Calculated properties

When the point defect Sr_{K} (14-fold site) in glaserite-type K3NaCr2O8 (substituted fraction x = 1/6) is calculated with r2SCAN, the net μ_spin per cell is 1 μB and the maximum site-projected spin moment is 0.672 μB.
We ran r2SCAN on the (11-20) face of hexagonal NbCrAlC (niobium chromium aluminum carbide) (space group No. 187) (thickness t = 4.5 Å) and found that its calculated E_gap is 0.00 eV.
We ran LDA on the neutral point defect Va_{Ga} (site 4 of 5) in monoclinic Ga5Al2As7 (gallium aluminum arsenide) (space group No. 8) (42-atom simulation cell) and found that its net μ_spin per cell is 1 μB and its maximum site-projected spin moment is 0.230 μB.
We ran r2SCAN on FeB-type TiSi (space group Pnma) and found that its formation energy is -0.80 eV atom⁻¹. In the lab, it shows a formation enthalpy of -143 kJ/mol (mass spectrometry).
We ran r2SCAN on a sheet of Hf2SSe3 (space group C2/m) (1 layer) (remark: doubtful: it includes the strain energy of another functional's geometry) and found that its formation energy is -1.60 eV atom⁻¹.
When the neutral point defect Va_{Cu} (next to 1 As, 4 Cu and 4 Sb) in tetragonal ordered Cu2Sb0.5As0.5 (space group No. 99) (24-atom host supercell, chemical potentials taken from the elemental phases) is calculated with PBEsol (remark: doubtful), the formation energy is 0.06 eV.
When the neutral point defect Va_{Sb} in monoclinic CdSbS2Br (space group No. 12) (30-atom host supercell, chemical potentials taken from the elemental phases) is calculated with LDA, the formation energy is 3.51 eV.
We ran PET-OMAD-S (machine-learned potential) on monoclinic Ga6P3SbAs2 (space group No. 5) and found that its formation energy is -0.30 eV atom⁻¹.
We ran PBE on PbSiC2 (space group P3m1) and found that its unit-cell edge length a is 3.417 angstrom and its lattice parameter c is 22.77 angstrom.
We ran PBEsol on the point defect N_{O} (site 2 of 6) in orthorhombic ordered Hf0.75Zr0.25O2 (space group No. 25) (doped with 6.25% nitrogen) and found that its calculated widest gap in the density of states around EF is 2.977 eV and its calculated energy separation between the highest filled and lowest empty states is 0.210 eV.
We ran LDA on the neutral point defect Li_{i} in tetragonal ordered Hf0.5Ti0.5O2 (space group No. 113) (24-atom host supercell, chemical potentials taken from the elemental phases) (remark: doubtful: it includes the strain energy of another functional's geometry) and found that its formation energy is -1.76 eV.
We ran PBEsol on orthorhombic ordered W0.5Mo1.5N (space group No. 44) and found that its density of states within about 0.2 eV of the Fermi energy is 0.553 states/eV per atom.
We ran HSEsol on monoclinic HfTiSn2S8 (hafnium titanium tin sulfide) (space group No. 12) (remark: doubtful: it includes the strain energy of another functional's geometry) and found that its alloy formation enthalpy from the Imma parent compounds TiSnS4 and HfSnS4 is 2.481 meV/atom.
We ran PBEsol+SOC on monoclinic CsSrCl3 (cesium strontium chloride) (space group No. 8) and found that its calculated E_gap is 4.97 eV.
When monoclinic Sn3Ge4Si2C (space group No. 8) is calculated with PBEsol, the V/N is 23.1 Å^3/atom.
We ran PBEsol on the (100) face of rutile-type CoF2 (thickness t = 11.5 Å) and found that its maximum site-projected spin moment is 2.531 μB.
We ran r2SCAN on trigonal ordered Si0.5Ge0.25Sn0.25 (space group No. 156) and found that its V/N is 24.2 Å^3/atom.
We ran PBEsol on the (0001) face of hexagonal Sr3CrN3 (strontium chromium nitride) (space group No. 176) (thickness t = 10.5 Å) (remark: doubtful: it includes the strain energy of another functional's geometry) and found that its surface energy σ is 0.71 J m⁻².
When the (10-11) face of ilmenite-type ZnSnO3 (thickness t = 8.9 Å) is calculated with rigid-ion Morse (force field), the surface energy σ is 2.50 J m⁻².
When the neutral point defect Va_{Al} in rhombohedral ordered Ga1.5Al0.5O3 (space group No. 146) (40-atom host supercell, chemical potentials taken from the elemental phases) is calculated with r2SCAN, the formation energy is 12.99 eV.
We ran PBE on the (10-10) face of trigonal Ga5AlN6 (gallium aluminum nitride) (space group No. 157) (thickness t = 14.4 Å) and found that its surface energy σ is 1.65 J m⁻².
When cubic Al3Ag intermetallic (space group No. 221) is calculated with EAM (force field), the B0 is 96 GPa.
When the (100) face of tetragonal ordered Zr0.5Ti0.5O2 (space group No. 119) (thickness t = 7.8 Å) is calculated with PBE, the CBM depth below vacuum is 3.86 eV.
When the point defect Ge_{Ga} in zinc-blende GaBi (space group No. 216) (substituted fraction x = 1/16) is calculated with PBEsol, the unit-cell edge length a is 6.344 angstrom, the average nearest-neighbor distance at the 4-coordinate dopant site is 2.783 angstrom and the per-atom volume change ΔV/V0 is 0.529 %.
We ran HSE06@PBE on the (100) surface of Ga4AlP5 (space group Imm2) (3.9 Å film) and found that its CBM depth below vacuum is 3.44 eV.
When a sheet of V2TaAsS6 (space group Cm) (1 layer) is calculated with rev-vdW-DF2 (remark: doubtful), the VBM depth below vacuum is 3.91 eV.
We ran PBE on the neutral point defect Co_{Fe} in trigonal FeCoNi intermetallic (space group No. 156) (27-atom simulation cell) and found that its mean outward NN displacement Δr around the defect is -0.009 angstrom and its largest displacement of a host atom is 0.013 angstrom.
When the (0001) face of rhombohedral ordered Sn0.5Ge0.5 (space group No. 166) (H-terminated 7.1 Å slab) is calculated with MACE-MPA-0 (machine-learned potential), the surface energy γ relative to the bulk crystal and gas-phase H2 is 0.311 J m⁻².
We ran PBEsol on a free-standing 2D crystal of Bi2Sb2SeS3Te2 (remark: doubtful: the cell and its end members may not have kept one structure) and found that its mixing enthalpy ΔH_mix with respect to BiSbSe2Te and BiSbS2Te in the same 2D structure is -0.437 meV/atom.
When the point defect N_{O} in cubic BaZrO3 (space group No. 221) (doped with 8.33% nitrogen) is calculated with PBEsol, the net μ_spin per cell is 1 μB.
When monoclinic WMo6 intermetallic (space group No. 12) is calculated with PET-OMAD-S (machine-learned potential), the formation energy is 0.00 eV atom⁻¹.
We ran PBE on InGaBi2 (space group P-4m2) and found that its density of states within about 0.4 eV of the Fermi energy is 0.342 states/eV per atom.